Simulation summary

Within DFT (PBEsol), cubic AgBiCs2F6 [No. 225] (remark: doubtful) is found to have a lowest optical phonon at the zone centre (negative if imaginary) of 17.50 cm⁻¹.

An isolated sheet of Se2Ta was studied in rVV10 (remark: doubtful), where its work function equals 4.74 eV.

Within DFT (PBE), TiMoC [I-4m2] (+1% biaxial strain in the (001) plane, other dimensions held) is found to have a mean distance to the nearest neighbour of 2.045 Å, a shortest distance from Mo to its first shell of neighbours of 2.000 Å and a longest distance from Mo to its first shell of neighbours of 2.160 Å.

Within PET-OMat-S (machine-learned potential), trigonal CoSeTeY [No. 156] (remark: doubtful: it relaxed to a cell whose proportions differ from the given one's by over 8%) is found to have a volume of 23.7 Å³ per atom.

Within DFT-LDA, Cu2PbO2 [C2/c] (-2.25% biaxial strain in the (010) plane) is found to have a volume of 13.9 Å³ per atom. When unstrained Cu2PbO2 (C2/c) is measured, the volume is 15.08 Å³/atom (diffraction).

Within RPBE+U, cubic NiO6Pr2Ti [No. 225] (at 8 gigapascals) is found to have a density of states at the Fermi level of 2.000 states/eV per atom, a spin polarisation near the Fermi level of 100 % and a largest spin moment on one atom of 2.064 μB.

Within DFT (PBEsol), orthorhombic Mo2N3V [No. 36] is found to have a density of 8.426 g/cm³, a mean distance to the nearest neighbour of 2.089 Å, a lattice constant a of 2.800 Å, a lattice constant b of 14.55 Å, a lattice constant c of 5.510 Å and a mean distance from the V site to its 6 nearest neighbours of 2.086 Å.

tetragonal Cl4Cs2Pd [No. 123] was studied in r2SCAN meta-GGA, where its lowest optical phonon at the zone centre (negative if imaginary) equals 55.01 cm⁻¹.

hexagonal ordered W0.5Mo0.5Se2 [No. 187] was studied in PBEsol+D3(BJ), where its lowest optical phonon at the zone centre (negative if imaginary) equals 36.61 cm⁻¹, its mean electronic relative permittivity equals 14.57 and its long-wavelength refractive index (mean over directions) equals 3.817.

orthorhombic FeMnPt2 [No. 47] was studied in DFT (PBEsol) (remark: not the ground state), where its net magnetic moment equals 1.76 μB per atom.

rhombohedral ordered Ge0.5Si5.5C [No. 160] (under biaxial strain of +2.4% in the (0001) plane) was studied in TPSS, where its density of states within about 0.4 eV of the Fermi level equals 0.086 states/eV per atom.

Within LAK, monoclinic Ge2NiPd [No. 11] (uniaxially strained by -2.25% along [010], zero transverse strain) is found to have a density of states within about 0.2 eV of the Fermi level of 0.319 states/eV per atom.